Compound, Space group, Case, Theory, Remark, Result, experiment
Mg2Cd2S3Se, Cmmm, "Sb substituting for Se, under -1% of biaxial strain in the (010) plane ({001} on the underlying tetragonal axes), 1 in 4", WC, "doubtful: the moment doesn't fit the electron count, so bands are partly filled on this k-mesh", net spin moment of the cell 0.521 μB; largest spin moment on one atom 0.137 μB, -
SnGe2S3, P3m1, "(11-20) facet, 7.7 Å film", DFT (PBEsol), -, ionization energy 4.74 eV, -
ordered Ga0.5Al0.5P0.25As0.75, R3m, -, DFT (LDA), -, lattice constant a 3.933 Å; lattice constant c 38.58 Å; density 4.330 g/cm³; mean distance to the nearest neighbour 2.393 Å; shortest distance between two atoms 2.336 Å, -
ordered HgSe0.5Te0.5, R3m, "Ag substitutional on Hg (AgHg) (next to 3 Se and 1 Te), 1 in 14", DFT (r2SCAN), doubtful, substitution energy 0.49 eV, -
CoNiCu, P3m1, "(11-20) facet, 4.9 Å film", DFT (PBEsol), -, net moment 0.83 μB/atom, -
ordered Mg0.5Zn0.5Se, R3m, -, GLLB-SC, -, hole mass (harmonic mean over directions) 0.394 m_e, -
β-GaS, P63/mmc, "sheet, 2 layers", revPBE+D3(BJ), -, hole mass (harmonic mean over directions) 4.221 m_e, -
K2MoO4, Fd-3m, "V substituting for Mo, 12.5% V", DFT (r2SCAN), -, net spin moment of the cell 1 μB; largest spin moment on one atom 0.241 μB, -
1T-platinum diselenide, -, "neutral Pt monovacancy (VPt), 27-atom cell, Pt-rich", LAK, doubtful: it includes the strain energy of another functional's geometry, defect formation energy 2.13 eV, -
Ga3NAs2, Imm2, "(100) facet, 5.6 Å film", DFT (PBEsol), -, mean distance to the nearest neighbour 2.095 Å; distance between the film's outermost nuclei 4.447 Å; shortest distance between two atoms 1.862 Å, -
IrCuAl4, I422, -, PET-OMat-S (machine-learned potential), -, elastic constant C11 141.4 GPa; elastic constant C12 144.6 GPa; elastic constant C13 78.66 GPa; elastic constant C33 170.4 GPa; elastic constant C44 14.83 GPa, -
ordered KBr0.75Cl0.25, Im-3m, "neutral Br monovacancy (VBr), 32-atom cell, from the pure elements", DFT (PBEsol), -, defect formation energy 4.17 eV, -
ordered AlAs0.5Sb0.5, P3m1, "(11-20) facet, 10.4 Å film", hybrid DFT (HSE06), -, electron affinity 3.71 eV, -
ordered SnSe0.75S0.25, Pm-3m, -, DFT (LDA), doubtful: it includes the strain energy of another functional's geometry, energy of mixing from SnSe and SnS in the Fm-3m structure 10.10 meV/atom, -
NaH6Al3Se2O14, R-3m, "neutral O monovacancy (VO) (2-fold site), 26-atom cell", HSE06@PBE, -, theoretical widest gap near the Fermi level 5.179 eV; theoretical gap between filled and empty levels 5.179 eV, -
ilmenite-type zinc metasilicate, -, -, DFT (PBE), -, energy of formation -2.10 eV/atom, ZnSiO3 (phase not stated): formation enthalpy -1260 kJ/mol (298 K)
η-AuSn4, Ccce, "(001) facet, 9.8 Å film", DFT (PBEsol), -, surface energy 0.59 J/m2, -
antiperovskite Ca3PbO, Pm-3m, "Cl substituting for O, 1 in 7", DFT (r2SCAN), -, lattice constant a 4.910 Å; mean distance from the doped site to its 6 nearest neighbours 2.679 Å; change in volume per atom 3.960 %, -
AgSbBr4, P2/m, "sheet, 2 layers", PBE+D3(BJ), -, hole mass (harmonic mean over directions) 1.353 m_e, -
6R-calcium disilicide, R-3m, "(11-20) facet, 7.7 Å film", DFT (r2SCAN), -, density of states within about 0.2 eV of the Fermi level 0.255 states/eV per atom, -
MgSc7, P-6m2, "neutral Sc vacancy (site 3 of 3), 24-atom cell, Sc-rich", DFT (LDA), -, defect formation energy 1.93 eV, -
stishovite (SiO2), P42/mnm, "(001) surface, 8.1 Å film", DFT (PBE), -, theoretical band gap 2.61 eV, "bulk SiO2 (P42/mnm): optical gap 8.75 eV (single crystal, 290 K, optical absorption threshold)"
YCo3B2, P6/mmm, "neutral Y monovacancy (VY), 36-atom cell", DFT (PBE), -, mean outward shift of the defect site's first shell of neighbours -0.019 Å; largest shift of a host atom 0.313 Å, -
rubidium hexabromotellurate (Rb2TeBr6), Fm-3m, -, HSE03, -, theoretical band gap 2.16 eV, optical gap 2.19 eV (optical)
Na3OCl, Pm-3m, "neutral Na vacancy, 35-atom cell, from the pure elements", DFT (LDA), -, defect formation energy 2.96 eV, -
chalcopyrite zinc tin antimonide, -, "(110) facet, 6.7 Å film", PET-OMAD-S (machine-learned potential), -, surface energy 0.50 J/m2, -
4H-tin disulfide, -, "isolated sheet, 2 layers", DFT (LDA), -, theoretical smallest direct gap 1.489 eV, "bulk SnS2 (CdI2 type, P-3m1): smallest direct gap 2.88 eV (single crystal, forbidden direct transitions, optical absorption)"
LiGe, I4_1/amd, -, DFT (PBE), -, density of states within about 0.4 eV of the Fermi level 0.214 states/eV per atom, -
Ti3C2Si, P63/mmc, "Al substituting for Si, 1 in 8", PET-OMAD-S (machine-learned potential), -, substitution energy 0.55 eV, -
Ti3SeS2, Cm, "(010) surface, 6.5 Å film", DFT (PBEsol), -, density of states within about 0.2 eV of the Fermi level 0.781 states/eV per atom, -
ordered W0.5Mo0.5Se2, Cc, "isolated sheet, 2 layers", PBE+D3(BJ), doubtful, mean electron mass 0.64 m_e, -
NaAlGe, P4/nmm, -, DFT (r2SCAN), -, density of states within about 0.2 eV of the Fermi level 0.087 states/eV per atom, -